Computed values

SOGGA gives Sr2SiGeH12 in R-3m (under biaxial strain of -1.2% in the (0001) plane) a mean electron mass of 0.29 m_e. GGA-PBEsol gives Cs4CdZnSn2 in C2/m a mean electron mass of 0.49 m_e. HSE gives CuAl3P2S2 in P-4m2 a bulk modulus of 85 GPa. HSE predicts that SrLaZnNbO6 in P1 (on the lattice of BaLaZnNbO6) has a calculated band gap of 4.98 eV. GGA-PBEsol gives Ti3V3MoCo in Fmmm a volume of 14.0 Å³/atom. MVS gives Y2Pt6Al in C2/m (+1.5% biaxial strain in the (001) plane) a density of states within about 0.2 eV of the Fermi level of 0.391 states/eV per atom. r²SCAN gives Ge2SeTe in Cm (under biaxial strain of +3% in the (001) plane) a volume of 26.8 Å³/atom. HSE gives In2Al6Sb5As3 in P3m1 (under biaxial strain of -1% in the (0001) plane) a calculated band gap of 0.39 eV. vdW-DF-cx gives CoIn2 in Fddd (at 2.5 GPa) a calculated band gap of 0.00 eV. HSE gives CuFeCl3I in P1 (remark: not the ground state; doubtful: it includes the strain energy of another functional's geometry) an energy of formation of -0.86 eV/atom. GGA-PBEsol predicts that CsMg3ZnPAs2 in Pmm2 (under biaxial strain of -0.5% in the (010) plane) has a volume of 24.4 Å³/atom. MS1 gives Mo4Pt5Pd in P4/mmm (remark: doubtful: it includes the strain energy of another functional's geometry) an energy of formation of -0.33 eV/atom. rev-vdW-DF2 predicts that FeGe2F6 in P-1 (under biaxial strain of -3% in the (001) plane) has a volume of 15.4 Å³/atom. MACE-MPA-0 (machine-learned potential) predicts that CoNi2Ge4 in R-3m has a volume of 14.8 Å³/atom. rVV10 gives Kr in Fm-3m (at 4 GPa) a volume of 31.8 Å³/atom. rigid-ion Morse (force field) gives Zn4SiGe3O12 in Cm (under biaxial strain of +2% in the (010) plane) an energy relative to the unstrained cell of 2.778 meV/atom and a mean in-plane stress, positive in tension of 1.538 GPa. PET-OMat-S+D3(BJ) (machine-learned potential) predicts that CTe2 in Pbcn (at 0.5 GPa) has a lowest optical phonon at the zone centre (negative if imaginary) of 18.60 cm⁻¹. GGA-PBEsol predicts that Mn2AlGaN in P4/mmm has a net moment of 0.92 μB/atom. evGW0@PBEsol gives V2MoO8 in Cmm2 (+2% (010) biaxial strain, out-of-plane dimension fixed) a calculated smallest direct gap of 2.945 eV. Experiment gives SrTa4O11 (P6322) at ambient pressure a volume of 13.05 Å³/atom (295 K, diffraction). r²SCAN gives SrTa4O11 in P6322 (at p = 4 GPa) a volume of 12.9 Å³/atom. r²SCAN gives Mn2RuSn in F-43m (spins up-up-down-down) (remark: doubtful) an energy relative to the parallel start of 34.87 meV per Mn atom. r²SCAN predicts that Sr2CaNSb in Imma has a mean electron mass of 0.17 m_e. r2SCAN+D3(BJ) gives CaSn2ZnO4 in Imm2 an energy of formation of -1.75 eV/atom. HSE predicts that Bi3As5Te6 in Pm has a calculated band gap of 0.00 eV. HSE gives La6GeAs2 in Amm2 (remark: doubtful: the cells may differ in a second way, such as a distortion that only some of them made, so their differences needn't come from the stated change) a density of states within about 0.2 eV of the Fermi level of 1.057 states/eV per atom. GGA-PBEsol predicts that LiIn2GaI4 in P2/m has a density of 4.918 g/cm³, a mean distance to the nearest neighbour of 3.161 Å, a lattice constant a of 7.875 Å, a lattice constant b of 4.518 Å, a lattice constant c of 8.148 Å and a β of the conventional cell of 108.6 °. DFT-LDA predicts that K4AuH3 in Fmmm (remark: doubtful: it includes the strain energy of another functional's geometry) has an energy of formation of -0.24 eV/atom. SevenNet-l3i5 (machine-learned potential) gives MnCo7 in Fm-3m a lowest optical phonon at the zone centre (negative if imaginary) of 110.9 cm⁻¹. HSE gives Na2SrSe2 in P-3m1 a volume of 27.8 Å³/atom. In the lab, unstrained InGaS3 (P61) shows a band gap of 2.73 eV (imaging spectroscopic ellipsometry). HSE predicts that InGaS3 in P61 (under biaxial strain of +2% in the (0001) plane) has a calculated band gap of 3.19 eV. r²SCAN gives Ti4WCu3 in P4/mmm (under biaxial strain of -3% in the (100) plane) a net moment of 0.29 μB/atom. HSE06+D3(BJ) gives C6H8N2O2 in P21/c a calculated band gap of 3.12 eV.